CuHg₂Sn (Fm-3m), in the unit cell of Rh₂CuSn; GGA-PBEsol; density of states within about 0.2 eV of the Fermi level 0.423 states/eV per atom; mean Fermi velocity 10.98 10⁵ m/s
2H-CuO₂Sc (P6₃/mmc), under biaxial strain of +1.2% in the (10-10) plane; GGA-PBEsol; lattice constant c 11.42 Å; density 4.590 g/cm³; mean distance to the nearest neighbour 1.897 Å; shortest distance from O to its first shell of neighbours 1.828 Å; longest distance from O to its first shell of neighbours 1.828 Å; strain normal to the (10-10) plane -0.977 %; vs measured: unstrained CuO2Sc (P63/mmc): a = 3.215, c = 11.386 Å (290 K, diffraction)
Ru2GeSi (P21); GGA-PBE (remark: without LO-TO splitting); highest zone-center phonon 413 cm⁻¹
FeO₆RuSr₂ (Fm-3m); r²SCAN; lattice constant a 7.860 Å; density 5.857 g/cm³; mean distance to the nearest neighbour 2.117 Å
1T-PtSe₂; DFT-LDA; lowest optical phonon at the zone centre (negative if imaginary) 162.8 cm⁻¹
BIn₃N₄ (P3m1); SCAN; formation energy 0.1 eV per atom
CSi₇ (Amm2); GGA-PBEsol; volume 17 Å³ per atom
AuGe₃La₂Si₃ (Amm2), pressurized to 1 GPa; GGA-PBE; calculated band gap 0.0 eV
anatase HfO2 (I41/amd), +1% biaxial strain in the (001) plane; GGA-PBEsol; energy relative to the unstrained cell 2.445 meV/atom; mean in-plane stress, positive in tension 2.995 GPa
MgCu2-type Al₂Ca; r²SCAN; density 2.458 g/cm³; mean distance to the nearest neighbour 2.984 Å; lattice constant a 7.980 Å; mean distance from the Al site to its 6 nearest neighbours 2.821 Å; vs measured: density 2.405 g/cm³ (X-ray density), a = 8.038 Å (Cu2Mg type)
cubic perovskite CaMoO₃; r²SCAN; volume 12 Å³ per atom; vs measured: CaMoO3 (Pnma): volume 11.84 Å³/atom (diffraction)
NbZrO4 (P-4m2), +2.4% biaxial strain in the (001) plane, other dimensions held; r²SCAN (remark: doubtful: the average over energy may be far from the value at the Fermi level itself, and can even change the other way); density of states within about 0.2 eV of the Fermi level 0.640 states/eV per atom
CdMnTe₂ (Cm), +1.5% axial strain in the [100] direction; GGA-PBE; electron effective mass 0.15 electron masses
MoPdSe₆Ti, nanosheet, -2.4% equibiaxial in-plane strain; vdW-DF-cx (remark: doubtful); work function 5.2 eV
Al₂NP (P3m1), under biaxial strain of +0.75% in the (0001) plane; GGA-PBEsol; volume 15 Å³ per atom
3R-MoSSe (R3m); GW (G0W0 from PBE); calculated smallest direct gap 2.041 eV